Simulation summary

## zirconium(I) bromide (ZrBr) (P2₁/m)
DFT-PBE results
E_f: -0.82 eV per atom

## CuGa (R3̄m)
r2SCAN+rVV10 results
volume: 14.5 Å^3/atom

## HfRuBe₂ (Fm3̄m)
the learned potential PET-MAD, at its own relaxed structure and not DFT's results
volume per atom (ML potential): 12.49 Å^3/atom
formation energy predicted by a machine-learning potential: -0.248 eV per atom
energy with respect to competing phases using a machine-learning interatomic potential: 282 meV/atom

## BaCr₃O₆ (C2/m)
PBE+U results
E_f: -2.47 eV per atom

## KLa₂I₅ (I4/mcm)
HSE06+D3 results
volume: 34.9 Å^3/atom

## KAgTe (I41/amd)
DFT-PBE results
ρ: 3.11 g/cm³
energy above the convex hull of competing phases: 81 meV/atom
energy of cohesion: 2.52 eV per atom

## Li₄MgF₆ (C2)
DFT-HSE06 results
net magnetic moment μ: 0.00 μB/atom

## NaInPo₂ (I4̄2d)
DFT-PBE results
ρ: 5.34 g/cm³
energy of cohesion: 2.46 eV per atom

## C15 HfCo₂
DFT-r2SCAN results
ρ: 12.04 g/cm³
energy above the convex hull of competing phases: 22 meV/atom
energy of cohesion: 5.55 eV per atom
DOS at EF: 0.43 per eV per atom

## HfO2 (P21212)
DFT-r2SCAN results
ρ: 10.72 g/cm³
energy above the convex hull of competing phases: 81 meV/atom
energy of cohesion: 7.74 eV per atom
measured: HfO2 (phase not stated): density 10.01 g/cm³, cohesive energy 7.815 eV per atom (heats of formation)

## CaSiF6 (Fm-3m)
PBE0 results
net magnetic moment μ: 0.00 μB/atom

## CrTcO₄ (P2₁/c)
r2SCAN+U results
net magnetic moment μ: 0.00 μB/atom

## SrBePH (P4/nmm)
G0W0 with the Bethe-Salpeter equation (from r2SCAN) results
calculated optical band gap (G0W0-BSE): 2.09 eV
lowest zero-momentum exciton energy EX (G0W0/BSE): 2.09 eV
calculated exciton binding energy included in the optical gap: 0.16 eV

## LaIrSi (I4₁md)
DFT-r2SCAN results
E_f: -1.03 eV per atom

## Ca₄FeO₅ (C2/m)
r2SCAN+U results
ρ: 3.79 g/cm³
energy above the convex hull of competing phases: 37 meV/atom

## Zn₂GaAlTe₄ (I4̄2m)
r2SCAN+rVV10 results
volume: 31.3 Å^3/atom

## Bi₂TeO₆ (P2₁/c)
DD-RSH-CAM with spin-orbit coupling results
calculated DD-RSH-CAM minimum direct gap minus fundamental gap: 0.11 eV

## Sr₃Co₂O₆ (Immm)
DFT-r2SCAN results
net magnetic moment μ: 0.00 μB/atom
measured: Sr3Co2O6 (R-3c): saturation moment per atom 0.4091 μB (powder, in a saturating field, SQUID magnetometry)

## MnSnF₄ (Cc)
DFT-r2SCAN results
highest magnetic moment on any atom: 4.17 μ_B
magnetisation μ0M: 0.00 T
energy gain of the FM state over the most stable alternative spin configuration: -19 meV per magnetic atom

## Pb₂FeO₂(PO₄) (Cmcm)
r2SCAN+U results
volume: 14.8 Å^3/atom

## Na₃Pt₄Ge₄ (I4̄3m)
DFT-r2SCAN results
shear modulus of elasticity: 30 GPa
modulus of elasticity in tension: 81 GPa

## SrPdGe (Pnma)
DFT-r2SCAN results
DOS at EF: 0.545 per eV per atom

## ScPdZn₂ (Cmcm)
DFT-r2SCAN results
compression modulus: 107 GPa

## BaCaMgTe₃ (Cmcm)
DFT-r2SCAN results
ρ: 4.62 g/cm³
energy above the convex hull of competing phases: 30 meV/atom
energy of cohesion: 3.78 eV per atom